Simulation summary

Cs2Zn3Se4 (cesium zinc selenide) (Ibam) / HSE06 / theoretical VBM–CBM gap 3.21 eV
Li3Sc7Ge4Mo12S42 (P1) / HSE06 / theoretical VBM–CBM gap 1.63 eV
SrPbLa2Ni2Ru2O12 (P1) / HSE06 / theoretical VBM–CBM gap 2.06 eV
Cs28HgZn7P14 (cesium mercury zinc phosphide) (R-3) / DD-RSH-CAM with r2SCAN's spin-orbit coupling / theoretical VBM–CBM gap 2.10 eV
ZnPtF6 (zinc platinum fluoride) (R-3) / HSE06 / theoretical VBM–CBM gap 4.37 eV
CsKSn2O3 (cesium potassium tin oxide) (R-3m) / HSE06 / theoretical VBM–CBM gap 1.49 eV
B2BeS4 (I-4) / PBEsol / theoretical VBM–CBM gap 2.18 eV
B3LuO6 (Cc) / DD-r2SCANH with spin-orbit coupling / theoretical VBM–CBM gap 9.12 eV
AgBaH2InP2Sr (Pmna) / r2SCAN / theoretical VBM–CBM gap 1.36 eV
BiAsSe2 (R-3m) / PBEsol / theoretical VBM–CBM gap 0.00 eV
B2Ba2HgO6 (Pbca) / r2SCAN0 / theoretical VBM–CBM gap 5.38 eV
YPd3Se4 (Pm-3n) / r2SCAN / theoretical VBM–CBM gap 0.00 eV
GeO2 (P-62c) / HSE06 / theoretical VBM–CBM gap 5.38 eV [experiment: GeO2 (amorphous): optical gap = 5.63 eV]
Sr2SnO4 (P42/ncm) / HSE06 / theoretical VBM–CBM gap 4.57 eV [experiment: Sr2SnO4 (Cmce): optical gap = 4.6 eV (roughly, at an unstated temperature, by optical absorption)]
Bi9Cu3Ni10Sn4Zr10 (R3) / HSE06 / theoretical VBM–CBM gap 0.52 eV
GdH2O2Y (P-4m2) / HSE06 / theoretical VBM–CBM gap 4.70 eV
Ba4InO12Sb3 (P4/mmm) / DD-r2SCANH with spin-orbit coupling / theoretical VBM–CBM gap 1.37 eV
RbTlGa2Te3 (rubidium thallium gallium telluride) (C2/m) / r2SCAN+rVV10 / theoretical VBM–CBM gap 1.08 eV
NiZnAs (nickel zinc arsenide) (F-43m) / r2SCAN / theoretical VBM–CBM gap 0.00 eV
Nd2PdPtO5 (P41) / an optimally tuned hybrid (remark: 4f levels left out) / theoretical VBM–CBM gap 3.08 eV
CaCo2B6 (calcium cobalt boride) (Immm) / r2SCAN / theoretical VBM–CBM gap 0.00 eV
C2STa3 (R3m) / r2SCAN / theoretical VBM–CBM gap 0.00 eV
GeLi2Se3 (Cc) / HSE06 / theoretical VBM–CBM gap 2.68 eV
AcAlO3 (actinium aluminum oxide) (Pm-3m) / DD-RSH-CAM with spin-orbit coupling / theoretical VBM–CBM gap 6.55 eV